DFT results

We ran GGA-PBEsol on BaS₂ in C2/c, No. 15 and found that its heat of formation is -1.5 eV/atom.
We ran GGA-PBEsol on a neutral Cu vacancy (site 2 of 3) in Ca2YCu9 in C2/m (36-atom cell) and found that its electronic density of states near the Fermi level (within about 0.4 eV) is 0.527 states/eV per atom.
We ran TASK on 2H epsilon-GaSe and found that its calculated largest gap near EF is 1.710 eV and its calculated energy separation between the highest filled and lowest empty states is 1.710 eV. When it is measured, the band gap is 2.0 eV (300 K).
When the neutral V_Se defect (next to 4 Mo) in Chevrel-phase NaMo₆Se₈ (30 atoms per supercell, pure elements as reference) is calculated with LDA (remark: doubtful: it includes the strain energy of another functional's geometry), the E_f is 3.4 eV.